Computed values

r²SCAN gives YPdSi (P4/nmm, No. 129) a mean atomic volume of 19.5 Å3/atom. GGA-PBE gives Nb4SiSb2 (I4/mcm) a computed VBM–CBM gap of 0.00 eV. GGA-PBEsol gives NaEuO2 (R-3m) a PBEsol energy gap between non-f states at the valency found in the Hubbard-I limit of 3.9 eV. GGA-PBE gives NdTiN2 (R-3m, No. 166) a G-modulus of 118.6 GPa and a Young modulus of 295 GPa. r²SCAN+rVV10 gives Mg3Mn2Cr2Se7 (C2/m) a mean atomic volume of 19.7 Å3/atom. G0W0 with spin-orbit coupling gives RbSrCl3 (Pnma, No. 62) a computed VBM–CBM gap of 8.26 eV. r²SCAN+rVV10 predicts that RbBr5 (P4bm, No. 100) has a ΔH_f of -0.69 eV atom⁻¹. GGA-PBE gives KCuMnF6 (P-421m) a ΔH_f of -2.25 eV atom⁻¹. GGA-PBE predicts that ZrWC2 (R-3m, No. 166) (non-spin-polarized) has a ΔH_f of -0.41 eV atom⁻¹. r²SCAN predicts that ordered Ni2Sn0.5Ge0.5 (Pmn21, No. 31) has a ΔH_f of -0.15 eV atom⁻¹. r²SCAN predicts that CsAgCrTe2 (Cccm, No. 66) has a mean atomic volume of 32.5 Å3/atom. GGA-PBE gives K2CrCl4 (Pbam, No. 55) a mean atomic volume of 27.9 Å3/atom. HSE predicts that NaAgWO4 (P4122, No. 91) has a computed direct gap E_g^dir of 4.09 eV, a computed band gap with SOC of 4.06 eV, a density of 6.26 g/cm³ and an energy relative to competing phases of 5 meV per atom. r²SCAN predicts that RaThBr6 (C2/c, No. 15) has a magnetization M of 0.00 μB per atom. r²SCAN+rVV10 predicts that GeSi2H (P-3m1, No. 164) has a magnetization M of 0.00 μB per atom. Measurements on Zn2Mo3O8 (P63mc) find a volume of 11.03 Å³/atom (293 K, diffraction). r²SCAN+D4 predicts that Zn2Mo3O8 (R3m, No. 160) has a mean atomic volume of 11.5 Å3/atom. HSE06+D3 gives YMg2Se2I3 (C2/m, No. 12) a ΔH_f of -1.48 eV atom⁻¹. GGA-PBE gives RbSrPS4 (P21, No. 4) a ΔH_f of -1.19 eV atom⁻¹. r²SCAN gives La4ZrSnSb4 (I4/m) a ΔH_f of -1.21 eV atom⁻¹. r²SCAN predicts that B3AsO6 (Pnn2) has a mean atomic volume of 11.6 Å3/atom. GGA-PBE gives Dy2MgSi2 (P4/mbm, No. 127) (remark: 4f moments left out) a magnetization M of 0.00 μB per atom. HSE predicts that Cs2NaIrF6 (R-3m, No. 166) has a computed VBM–CBM gap of 4.78 eV. HSE gives Sm4Fe3GeO12 (R-3, No. 148) a mean atomic volume of 11.5 Å3/atom. GGA-PBE predicts that CaAgAs (Pnma, No. 62) has a ΔH_f of -0.78 eV atom⁻¹. HSE gives LaSiP3 (P21, No. 4) a computed direct gap E_g^dir of 1.14 eV. r²SCAN gives Mn3Co6Ge2Si (Immm, No. 71) a density of 8.48 g/cm³, an energy relative to competing phases of 2 meV per atom, an atomization energy per atom of 4.55 eV atom⁻¹ and a DOS at the Fermi level of 0.29 per eV per atom. r²SCAN predicts that MnSiN2 (P41212, No. 92) has a maximum altermagnetic spin splitting of 0.37 eV, an avg. altermagnetic splitting ΔE_avg of 0.075 eV and a stabilization energy of the best altermagnetic state over the best non-altermagnetic state of 35.0 meV per magnetic atom. r²SCAN gives Au7P10I (P-62m, No. 189) a magnetization M of 0.00 μB per atom. Experimentally, LiBeP (P4/nmm) has a volume of 13.15 Å³/atom (diffraction). r²SCAN gives LiBeP (P4/nmm, No. 129) a mean atomic volume of 13.0 Å3/atom. GGA-PBE predicts that PtAuZn2 (I4/mmm, No. 139) has a density of 14.17 g/cm³, an energy relative to competing phases of 33 meV per atom, an atomization energy per atom of 3.06 eV atom⁻¹ and a DOS at the Fermi level of 0.34 per eV per atom. r²SCAN gives Mn6PtGa (P4/mmm, No. 123) a magnetization M of 0.08 μB per atom. r²SCAN predicts that Lu2Ru2Rh15 (R-3m) has a ΔH_f of -0.10 eV atom⁻¹.